Computed values

Task: estimate the SCAN+rVV10 result for tetragonal Rb₃NbO₄ in I4̄2m ((100) in-plane biaxial strain of +3%).
Answer: electron effective mass m* 0.59 m0

Task: estimate the r2SCAN+rVV10 result for C4H10Cl2N10Zn in C2/c (at 12 GPa) (remark: doubtful).
Answer: electron effective mass m* 4.01 m0

Q: What does DFT (PBEsol) give for AlPS2Se2 in P1?
A: The electron effective mass m* is 0.64 m0.

Q: What does SG4 give for rhombohedral Be₄CdSe₂Te₃ in R3m?
A: The electron effective mass m* is 0.19 m0.

Experiment gives unstrained CdSnP2 (I-42d) an electron mass of 0.035 m_e (density-of-states).
Q: What does rSCAN give for CdSnP₂ chalcopyrite ([110]–[001] shear strain: +5.4%)?
A: The electron effective mass m* is 0.07 m0.

Q: What does DFT (PBEsol) give for orthorhombic AsInO₃ in Pnma?
A: The electron effective mass m* is 0.68 m0.

Task: estimate the vdW-DF3-opt1 result for tetragonal Ti₂RuNiBi₂ in I4̄2d.
Answer: electron effective mass m* 0.92 m0

Q: What does TASK give for ferroelectric orthorhombic HfO₂?
A: The electron effective mass m* is 1.98 m0.

Q: What does MS2 give for hexagonal Ba₂TlPCl₂ in P6̄m2 ((0001) in-plane biaxial strain of +4.5%)?
A: The electron effective mass m* is 0.39 m0.

Q: What does r2SCAN meta-GGA give for Cs2NiBrCl5 in I4mm (-1.2% biaxial strain in the (001) plane) (remark: doubtful)?
A: The electron effective mass m* is 1.10 m0.

Q: What does r2SCAN+D3(BJ) give for monoclinic Zn₃Bi₂S₂Cl₈ in C2/m?
A: The electron effective mass m* is 0.76 m0.

Experiment gives InGaP2 (alloy, F-43m) an electron mass of 0.092 m_e (film, optically detected cyclotron resonance).
Q: What does HSE06 hybrid DFT give for InGaP2 in P3m1 (+3% biaxial strain in the (0001) plane, other dimensions held)?
A: The electron effective mass m* is 0.17 m0.

Q: What does HSE06+D3 give for tetragonal CO₂ in P4₂/mnm (under 6 GPa pressure)?
A: The electron effective mass m* is 0.78 m0.

Q: What does rVV10 give for triclinic C₁₀H₄N₂S₂ in P1̄ ((010) in-plane biaxial strain of +1%) (remark: doubtful)?
A: The electron effective mass m* is 2.15 m0.

Task: estimate the r2SCAN meta-GGA result for monoclinic ordered Cs₂Zn₀.₅Cd₀.₅SbH in Pm (ε_[001] = +0.5%, uniaxial) (remark: doubtful).
Answer: electron effective mass m* 0.42 m0

Q: What does r2SCAN meta-GGA give for tetragonal KF₅ in I4₁/amd?
A: The electron effective mass m* is 0.47 m0.